First-principles data

Au4PdIn [C2/m]
functional: DFT (LDA)
average volume per atom: 16.8 Å^3/atom

CdSnO3 (cadmium metastannate) [P21/m], -2.25% [010] uniaxial strain
functional: r2SCAN-L
average volume per atom: 15.1 Å^3/atom

In5GaTe4 [C2/m]
functional: MACE-MPA-0 (machine-learned potential)
average volume per atom: 30.9 Å^3/atom

LuAl [Pm-3m]
functional: HSEsol
average volume per atom: 21.3 Å^3/atom

InGaTe3 [P21/m]
functional: rVV10
average volume per atom: 34.7 Å^3/atom

cubic spinel cadmium indium oxide, +2.4% (111) biaxial strain
functional: PBEsol+D3(BJ)
average volume per atom: 14.3 Å^3/atom
observed: unstrained CdIn2O4 (Fd-3m): volume 13.75 Å³/atom (diffraction)

Y4PSbBi2 [P2/m]
functional: HISS
average volume per atom: 28.6 Å^3/atom

Ag3PtCu2Al2 [Fmmm]
functional: hybrid DFT (HSE06)
average volume per atom: 15.0 Å^3/atom

4H-tin(IV) sulfide, -2.4% [11-20] uniaxial strain
functional: rev-vdW-DF2
average volume per atom: 22.9 Å^3/atom

laitakarite (Bi4Se3), +3% (0001) biaxial strain
functional: r2SCAN+D3(BJ)
average volume per atom: 31.2 Å^3/atom
observed: unstrained Bi4Se3 (R-3m): volume 30.08 Å³/atom (diffraction)

HfS [P63/mmc]
functional: optPBE-vdW
average volume per atom: 17.3 Å^3/atom

Cd2Ge2AsP3 [C2]
functional: hybrid DFT (HSE06)
average volume per atom: 23.2 Å^3/atom

Ba2MgIn3 [Cm]
functional: MACE-MPA-0 (machine-learned potential)
average volume per atom: 33.2 Å^3/atom

Ti2V2W3 [R-3m]
functional: r2SCAN+D3(BJ)
average volume per atom: 15.0 Å^3/atom

Al2SbAs [P4/mmm]
functional: WC
average volume per atom: 20.9 Å^3/atom

TiRhNiCu [Pmmm]
functional: MACE-MPA-0 (machine-learned potential)
average volume per atom: 13.0 Å^3/atom